Computed values

compound  symmetry  case  functional  calculated direct band gap [eV]  observed
BaTe4O9  C2/c  -  r²SCAN+D4  3.62  -
Tl3TaS4  I-43m  -  rVV10  2.51  band gap = 2.6 eV
H4B2O4  P21/c  -  hybrid DFT (HSE06)  6.44  -
Sr2Si5N8  Pmn21  -  hybrid DFT (HSE06)  4.53  optical gap = 4.4 eV (approximate, reflection spectrum)
zinc-blende ZnSe  F-43m  on the r2SCAN structure  DD-r²SCANH with spin-orbit coupling  2.68  band gap = 2.7 eV (bulk)
CdI2-type MgI2  -  -  PBE0  5.50  -
BiO4I  Pca21  after r2SCAN+rVV10 structural relaxation  QSGW with the vertex  4.68  -
FeOCl  Pmmn  r2SCAN+U+rVV10 relaxed structure  G0W0@r²SCAN+U  3.43  -
rhombohedral TaAgO3  R3c  -  revPBE  2.37  -
cubic WNa2O4  -  -  HSE06+D3  6.88  -
PbCl2-type SnCl2  -  -  hybrid DFT (HSE06)  4.06  band gap = 3.9 eV (300 K, diffuse reflectance)
Tl3PS4  Pnma  -  r²SCAN-L  2.32  band gap = 2.2 eV (from P K emission and absorption edges, error 0.3 eV, X-ray emission and absorption)
TiOBr  Pmmn  r2SCAN+U+rVV10 relaxed structure  TASK  0.35  band gap = 1.65 eV (bulk)
2H-SnS2  P-3m1  -  HSEsol  2.74  smallest direct gap = 2.88 eV (CdI2 type, single crystal, forbidden direct transitions, optical absorption)
rock-salt CaTe  Fm-3m  on the r2SCAN+rVV10 structure  HISS  3.89  -
CuFeSe2  P-42m  on the r2SCAN structure  r²SCANh  1.49  -
wurtzite ZnS  -  -  r²SCANh  3.44  band gap = 3.91 eV (2H, 2 K, gap at Gamma)
VMoO5  P4/n  -  DFT-PBE  0.72  optical gap = 0.9 eV (direct allowed plot, lower of two edges, photoacoustic spectroscopy)
SnGeS3  P21/c  after r2SCAN+rVV10 structural relaxation  G0W0@r²SCAN, plus r²SCAN's shift by spin-orbit coupling  2.69  band gap = 2.23 eV
Bi12GeO20  I23  on the r2SCAN structure  QSGW  5.13  -
ThOSe  P4/nmm  -  rev-vdW-DF2  0.76  band gap = 1.65 eV (single crystal, single-crystal optical absorption)
HgTlCl3  Pnma  after r2SCAN+rVV10 structural relaxation  HSE06 with spin-orbit coupling  3.42  band gap = 2.74 eV (single crystal, 292 K, optical absorption edge)
rhombohedral Bi2Se3  -  -  DFT-PBEsol  0.10  band gap = 0.35 eV (rhombohedral alpha)
Ca(OH)2  P-3m1  -  PBE0  6.64  -